Computed values

| Compound | Space group | Case | Method | Remark | Result | experiment |
|---|---|---|---|---|---|---|
| orthorhombic ordered PbGe₀.₅Sn₀.₅ | Pmm2, #25 | - | PBEsol | - | heat of formation 0.23 eV atom⁻¹ | - |
| tetragonal Mn₂PtGe | P4/mmm, #123 | uniaxial strain ∥ [100]: -3.6%, transverse dimensions constant | optB86b-vdW+SOC | - | near-Fermi-level density of states (DOS, window half-width ≈ 0.2 eV) 0.789 states/eV per atom; largest single-site spin moment (m_max) 2.898 Bohr magnetons; magnitude of the largest atomic orbital magnetic moment 0.040 Bohr magnetons | - |
| tetragonal Ta₂Nb₂GeSi | P4mm, #99 | - | PET-OMat-S (machine-learned potential) | - | heat of formation -0.33 eV atom⁻¹ | - |
| tetragonal YZn₂Al₂ | I4/mmm, #139 | - | LDA+SOC | - | calculated bandgap 0.00 eV | - |
| tetragonal LiCaAs | P4/nmm, #129 | - | PET-MAD-S 1.6 (machine-learned potential) | - | average volume per atom 28.1 Å³ per atom | - |
| orthorhombic Zr₄Nb₄AlGa₃ | Amm2, #38 | - | PET-MAD-S 1.6 (machine-learned potential) | - | Γ-point frequency of the computational cell's topmost phonon branch 317.4 cm⁻¹ | - |
| hexagonal ordered W₀.₂₅Mo₀.₇₅S₂ | P6̄m2, #187 | - | r2SCAN+D3(BJ) | without LO-TO splitting | ω_max(Γ) 476 cm⁻¹ | - |
| B11 TiAu | P4/nmm, #129 | - | r2SCAN+SOC | - | average volume per atom 16.7 Å³ per atom | TiAu (Pm-3m): volume = 17.23 Å³/atom (diffraction) |
| double perovskite Ba₂ZnWO₆ | - | - | PBEsol | doubtful | hole effective mass (harmonic mean over directions) 0.819 m_0 | - |
| rhombohedral CdZn₄S₄Te | R3m, #160 | - | r²SCAN | - | me* 0.17 m_0 | - |
| trigonal WMo₃SSe₇ | P3m1, #156 | at p = 6 GPa | GFN1-xTB (tight binding) | - | calculated lowest direct bandgap 1.086 eV | - |
| cubic K₂ScRuO₆ | Fm3̄m, #225 | - | r2SCAN+rVV10 | - | near-Fermi-level density of states (DOS, window half-width ≈ 0.2 eV) 0.379 states/eV per atom | - |
| orthorhombic CdMnTe₂ | Pmm2, #25 | - | HISS | not the ground state | average volume per atom 33.8 Å³ per atom | - |
| orthorhombic HfPb₂GeO₈ | Cmm2, #35 | - | r²SCAN | doubtful | relative permittivity εr (electronic contribution, averaged over directions) 5.553; static refractive index n(0) averaged over directions 2.357 | - |
| orthorhombic Rh₃PtB₄ | C222, #21 | - | PBEsol | doubtful: it relaxed to a cell whose proportions differ from the given one's by over 8% | heat of formation 0.06 eV atom⁻¹ | - |
| PbBrI | R-3m | +2% biaxial strain in the (0001) plane | PET-OMAD-S+D3(BJ) (machine-learned potential) | - | min. optical phonon freq. at Γ (imag. as negative) 20.46 cm⁻¹ | - |
| rhombohedral CoIr₃Sb₄Se₄ | R3, #146 | - | PBEsol | - | elastic Debye temperature θD 354.6 K | - |
| orthorhombic WAlO₄ | Cmmm, #65 | (010)-plane biaxial strain: +1.2% | HSE06 | - | near-Fermi-level density of states (DOS, window half-width ≈ 0.2 eV) 0.059 states/eV per atom; E_strain 5.545 meV per atom; average in-plane stress (tensile positive) 7.271 GPa | - |
| rhombohedral ordered Sr₁.₇₅Ca₀.₂₅P | R3m, #160 | - | PET-MAD-S 1.6 (machine-learned potential) | without LO-TO splitting | ω_max(Γ) 268 cm⁻¹ | - |
| tetragonal SrCa₂NSb | P4/mmm, #123 | - | r²SCAN | without LO-TO splitting | ω_max(Γ) 324 cm⁻¹ | - |
| orthorhombic In₃Al₂NSb₄ | Imm2, #44 | - | HSE06 | doubtful: it includes the strain energy of another functional's geometry | heat of formation -0.19 eV atom⁻¹ | - |
| hexagonal KGaSn | P6₃/mmc, #194 | - | PBEsol | - | calculated bandgap 0.00 eV | - |
| tetragonal HgAlInSe₄ | I4̄, #82 | - | PET-OMAD-S (machine-learned potential) | - | average volume per atom 27.1 Å³ per atom | - |
| cubic Ba₆ZrSe₂S₆ | Fm3̄m, #225 | - | r²SCAN | - | static dielectric constant 13.8 | - |
| tetragonal V₂Fe₃Al | P4/mmm, #123 | - | AM05 | - | magnetic moment per atom 0.13 Bohr magnetons per atom | - |
| monoclinic GaAlTe₃ | Cc, #9 | - | PET-MAD-S 1.6+D3(BJ) (machine-learned potential) | - | modulus of rigidity (Hill average) 19.39 GPa; polycrystalline Young's modulus (Hill) 47.44 GPa; Γ-point frequency of the computational cell's topmost phonon branch 354.0 cm⁻¹; Hill-averaged Poisson ratio 0.223; vL (polycrystal) 3.274 km/s; transverse wave speed cT in a polycrystalline solid 1.954 km/s | - |
| trigonal Hf₂SnS₃Se₃ | P3m1, #156 | - | r²SCAN | - | me* 0.48 m_0 | - |
| Ga3As3Te4Se2 | P-1 | - | PBEsol | - | average volume per atom 23.9 Å³ per atom | - |
| triclinic AlIn₃P₂AsSb | P1, #1 | - | PBEsol | - | average volume per atom 26.7 Å³ per atom | - |
| orthorhombic MoCu₃ | Pmmn, #59 | constrained to the MoNi₃ lattice | PBEsol | - | min. optical phonon freq. at Γ (imag. as negative) 112.4 cm⁻¹ | - |
| tetragonal AuGaS₂ | I4̄2d, #122 | - | PBEsol | - | heat of formation -0.38 eV atom⁻¹ | - |
| monoclinic Zr₂NbC₂ | C2/c, #15 | constrained to the Ta₂NbC₂ lattice | PBEsol | - | electron-phonon coupling constant λ 0.491; electron MFP at 300 K 5.042 nm | - |